Mg2AuGe (Pmmn) / DFT (r2SCAN) / calculated energy gap: 0.00 eV
SrRh2Ga (R-3m) / DFT (r2SCAN) / absorption cross section per particle volume (C_abs/V) for a small sphere immersed in water, 400 to 700 nm: 23 μm²/μm³ / absorption cross section per particle volume (C_abs/V) for a small sphere immersed in water, 700 to 1350 nm: 4.9 μm²/μm³
Fe3Co3Ga2 (Pmmm) / DFT (r2SCAN) / on-site magnetic moment m_Ga: -0.08 Bohr magnetons
K2Li4UO6 (P-3m1) / DFT (r2SCAN) / heat of formation: -2.31 eV atom⁻¹
YZn2Sn2 (Cmcm) / DFT (r2SCAN) / elastic constant C44: 39.5 GPa / elastic constant C55: 50.7 GPa / elastic constant C66: 40.4 GPa
CuZnF4 (Cmmm) / r²SCAN+U / average Bader charge of Cu: 1.47 e / average Bader charge of Zn: 1.54 e / average Bader charge of F: -0.75 e
HgNpSnI6 (P312) / r²SCAN+rVV10 / energy separation to the next valence band of the same spin: 0.19 eV
Pt2InBi2 (P21/m) / DFT (r2SCAN) / imaginary part of the interband dielectric function at 3 eV: 12 / imaginary part of the interband dielectric function at 5 eV: 6.7
Zr6CuZn (Pm-3) / DFT (r2SCAN) / magnetic moment per atom: 0.08 μB per atom
Y4Ni3Ge (Pmm2) / DFT (r2SCAN) / Y-4d N(EF) per eV per Y atom: 0.75 / Ni-3d N(EF) per eV per Ni atom: 0.36 / Ge-4s N(EF) per eV per Ge atom: 0.024 / Ge-4p N(EF) per eV per Ge atom: 0.46
La2MgPdO6 (P21/c) / r²SCAN shifted to the HSE06 gap / photon energy at which the direct absorption coefficient reaches 1 μm⁻¹: 3.63 eV / calculated absorption onset relative to the band gap: 0.20 eV / photon energy at which the direct absorption coefficient reaches 10 μm⁻¹: 3.90 eV / α_direct at λ = 589 nm: 0.00 per μm / ideal solar cell efficiency η (thickness L = 0.5 μm, direct absorption): 0.9 %
Bi3IrS6 (P21/m) / r²SCAN+rVV10 / average Bader charge of Bi: 1.27 e / average Bader charge of Ir: 0.59 e / average Bader charge of S: -0.73 e
NdMnSi2 (Cmcm) / DFT (r2SCAN) / ωp: 1.81 eV / RMS Fermi velocity: 2.76 ×10⁵ m/s / ρλ: 44.5 ×10⁻¹⁶ Ω m² / lowest Drude plasma frequency: 1.52 eV / largest principal plasma frequency: 2.07 eV / resistivity × MFP along the best axis: 34.1 ×10⁻¹⁶ Ω m²
CaCrO(AsO4) (C2/c) / r²SCAN+U / size of the Cr NMR quadrupolar coupling CQ: 51.1 MHz / highest zero-field quadrupole resonance frequency of the Cr nuclei: 25.6 MHz / principal component of the electric field gradient at the arsenic site: 1.86 ×10²¹ V/m² / EFG asymmetry (As): 0.43 / size of the As NMR quadrupolar coupling CQ: 14.0 MHz / highest zero-field quadrupole resonance frequency of the As nuclei: 7.20 MHz
Hf3Ge2 (P4/mbm) / DFT (r2SCAN) / average Bader charge of Hf: 1.13 e / average Bader charge of Ge: -1.69 e
Rb4Pm3TmS8 (R-3m) / r²SCAN+rVV10 / effective mass of holes in the a–b plane: 0.64 m_0 / hole eff. mass (c direction): 4.0 m_0
Rb2(H3PO4)(SeO4) (Pc) / r²SCAN shifted to the HSE06 gap / photon energy at which the direct absorption coefficient reaches 1 μm⁻¹: 7.09 eV / calculated absorption onset relative to the band gap: 0.67 eV / photon energy at which the direct absorption coefficient reaches 10 μm⁻¹: 7.61 eV / α_direct at λ = 589 nm: 0.00 per μm / ideal solar cell efficiency η (thickness L = 0.5 μm, direct absorption): 0.0 %
AgCrSe2 (R-3m) / hybrid DFT (HSE06) / calculated direct band gap: 1.85 eV; vs experiment: AgCrSe2 (R3m): smallest direct gap 0.84 eV (film, 100 nm, optical absorption edge)
La4CoRu3Si4 (P-4m2) / DFT (r2SCAN) / perceptual lightness L*: 74 / a* (CIELAB colour): -3 / colour coordinate b*: 5 / colour coordinate C* (CIELAB): 6
BaAu2P (I-4m2) / r²SCAN+rVV10 / wavelength of the dip in R(λ): 670 nm / reflectance R(λ_dip): 27 %
Mn4Fe2SnSi (P-4m2) / DFT (r2SCAN) / minimum iron–silicon bond distance d_min: 2.56 Å / minimum manganese–iron bond distance d_min: 2.56 Å / shortest Mn–Mn distance: 2.58 Å / minimum manganese–tin bond distance d_min: 2.74 Å
LuNi4Sn (F-43m) / DFT (r2SCAN) / shortest Ni–Ni distance: 2.44 Å / minimum lutetium–nickel bond distance d_min: 2.87 Å / minimum nickel–tin bond distance d_min: 2.87 Å
Cs2SrH2F2 (I4/mmm) / r²SCAN+rVV10 / energy above the ground-state hull: 66 meV per atom / cohesive energy of the solid: 3.36 eV atom⁻¹ / crystal density: 3.94 g/cc
MnCuSb (F-43m) / DFT (r2SCAN) / perceptual lightness L*: 75 / a* (CIELAB colour): 1 / colour coordinate b*: -6 / colour coordinate C* (CIELAB): 7